First-principles data

DFT-PBEsol gives orthorhombic CoNiGeSi (space group Pmc2₁) a mean atomic volume of 12.3 Å³/atom.

PET-OMat-S (machine-learned potential) predicts that orthorhombic nickel monosilicide (space group Pnma) has a mean atomic volume of 12.1 Å³/atom. When NiSi (Pnma) is measured, the volume is 12.15 Å³/atom (diffraction).

PET-OMAD-S (machine-learned potential) predicts that Al3GaN2P2 (space group P3m1) has a mean atomic volume of 15.2 Å³/atom.

DFT-r2SCAN predicts that Cd3ZnTe3Se (space group Amm2) has a mean atomic volume of 31.9 Å³/atom.

DFT-PBE predicts that Ba3SrBi2 (space group Immm) has a mean atomic volume of 44.8 Å³/atom.

DFT-PBEsol predicts that ilmenite CdSnO3 (space group R-3) has a mean atomic volume of 13.0 Å³/atom.

PET-MAD-S 1.6+D3(BJ) (machine-learned potential) gives rhombohedral NaLiTiMoO₆ (space group R3) a mean atomic volume of 10.7 Å³/atom.

PET-OMat-S+D3(BJ) (machine-learned potential) gives monoclinic BiInSe₃ (space group P2₁/m) a mean atomic volume of 26.6 Å³/atom.

DFT (LDA) gives monoclinic CdMgZn₂Te₄ (space group Pm) a mean atomic volume of 30.2 Å³/atom.

DFT-PBE gives ScAlO3 (space group R3c) a mean atomic volume of 10.0 Å³/atom. Experimentally, ScAlO3 (Pnma) has a volume of 9.30 Å³/atom (diffraction).

PET-OMat-S (machine-learned potential) gives hexagonal Mg₂PtSi (space group P6₃/mmc) a mean atomic volume of 17.2 Å³/atom. In experiments on it, the volume is 16.73 Å³/atom (diffraction).

PET-MAD-S 1.6 (machine-learned potential) predicts that Ga4Sb3As (space group P-43m) has a mean atomic volume of 27.3 Å³/atom.

DFT-PBE predicts that orthorhombic Al₃PAsSb (space group Imm2) has a mean atomic volume of 24.6 Å³/atom.

rigid-ion Morse (force field) predicts that rutile-type zirconia has a mean atomic volume of 12.8 Å³/atom. In the lab, ZrO2 (P21/c) shows a volume of 11.73 Å³/atom (298 K, diffraction).

MACE-MPA-0 (machine-learned potential) predicts that orthorhombic Sr₂HfSnO₆ (space group Pmna) has a mean atomic volume of 13.8 Å³/atom.

DFT (LDA) predicts that monoclinic Hf₂ZrTi₃NiAl₂ (space group Pm) has a mean atomic volume of 17.0 Å³/atom.

DFT-PBEsol predicts that tetragonal palladium(II) fluoride has a mean atomic volume of 13.5 Å³/atom. Experimentally, it has a volume of 13.64 Å³/atom (diffraction).

PBE+D3(BJ) predicts that trigonal In₂GaS₄ (space group P3m1) has a mean atomic volume of 23.9 Å³/atom.

DFT-PBEsol predicts that orthorhombic V₂SnMoO₈ (space group Immm) has a mean atomic volume of 10.8 Å³/atom.

MACE-MPA-0 (machine-learned potential) gives rhombohedral LaAlO3 (space group R-3c) a mean atomic volume of 11.2 Å³/atom. When it is measured, the volume is 11.05 Å³/atom (diffraction).

DFT-PBE predicts that tetragonal tin dioxide (space group I-4) has a mean atomic volume of 24.3 Å³/atom. Experiment gives SnO2 (P42/mnm) a volume of 11.97 Å³/atom (diffraction).

PBE+D3(BJ) gives BiSbTe3 (space group R3m) a mean atomic volume of 32.5 Å³/atom.

DFT-PBE gives double perovskite La₂CoRuO₆ a mean atomic volume of 12.6 Å³/atom.

DFT-r2SCAN gives orthorhombic disilicon dinitride oxide (space group Cmc2₁) a mean atomic volume of 11.9 Å³/atom. As measured, it has a volume of 11.82 Å³/atom (diffraction).